crystal & space group & case & method & result & lab value \\
\hline
cubic B6 Co20 Ga3 & Fm$\bar{3}$m & - & DFT-r2SCAN & density 8.54 g/cm³; energy above competing phases 36 meV/atom; cohesive energy 4.96 eV/atom; states at Fermi level 0.97 per eV per atom & - \\
SrCaPd2 & Fm-3m & (331) surface & DFT-r2SCAN & surface energy 0.76 J/m2 & - \\
Cs2BiCuBr6 & Fm-3m & - & r²SCAN+rVV10 & energy of formation -1.27 eV/atom & - \\
elpasolite Cs$_{2}$LiYCl$_{6}$ & Fm$\bar{3}$m & - & DFT-HSE06 & calculated band gap 6.33 eV & band gap = 7.5 eV (estimate from optical spectroscopy) \\
AcSBr & F-43m & - & r²SCAN+rVV10 & energy of formation -2.38 eV/atom & - \\
rhombohedral I1 O1 Sc1 & R$\bar{3}$m & - & HSE06+D3 & calculated band gap 2.17 eV & - \\
atom of thallium dislodged from its site in a GaAs lattice held at −1.72% strain & - & - & VASP (LDA) & displacement threshold 13.0 eV; least electron energy that displaces 713 keV; energy of the Frenkel pair 5.03 eV; pair's relaxation volume -6.10 Å³ & - \\
Al2SbAs & Pmc21 & - & HSE06+D3 & calculated least direct gap 1.56 eV; density 4.16 g/cm³ & - \\
Si(111) terminated with 2/3 F and 1/3 SH & - & - & DFT-HSE06 & ionisation potential 6.27 eV; electron affinity 5.14 eV & - \\
cubic In1 Li1 Mg2 & Fm$\bar{3}$m & - & DFT-r2SCAN & density 3.44 g/cm³; energy above competing phases 8 meV/atom; cohesive energy 2.06 eV/atom; states at Fermi level 0.25 per eV per atom & - \\
(100) rock-salt LaTe surface & Fm$\bar{3}$m & - & r²SCAN+rVV10 & work function 2.87 eV & - \\
orthorhombic Lu2 Pt1 Y1 & Pnma & - & DFT-r2SCAN & net moment 0.11 μB/atom & - \\
cubic F6 K1 Li1 Si1 & F$\bar{4}$3m & - & a calculation of Eu²⁺'s light (r²SCAN+U ΔSCF and a learned potential's force constants) & width of Eu²⁺'s emission band at 300 K 284 meV & - \\
trigonal Cl12 Li2 Pb1 Zn3 & P$\bar{3}$1m & - & rev-vdW-DF2 & density 3.53 g/cm³; energy above competing phases 45 meV/atom & - \\
hexagonal Al2 Be3 Co1 & P6$_{3}$/mmc & - & DFT-r2SCAN & net moment 0.00 μB/atom & - \\
(111) tetragonal F1 Tl1 surface & P4/nmm & - & r²SCAN+rVV10 & surface energy 0.28 J/m2 & - \\